DFT results

Calculations on Ti_V (next to 4 Al, 1 Mn and 9 V) in V4MnAl [P4/mmm] (1 in 16) with vdW-DF-cx (remark: doubtful: it includes the strain energy of another functional's geometry) yield a substitution energy E_sub of -0.23 eV. With rev-vdW-DF2, we obtain for neutral P_Ca in CaRh4P3 [P4/mmm] (32-atom cell) a DOS within ~0.4 eV of EF of 0.399 states/eV per atom. With HSE12s, we obtain for Nb3Rh [Pm-3n] a computed bandgap of 0.00 eV. Measurements on it find a band gap of 0 eV (a metal, no gap). With r2SCAN, we obtain for the (100) face of KCd2F5 [Immm] (5.2 Å film) a conduction band minimum below the vacuum level of 3.53 eV.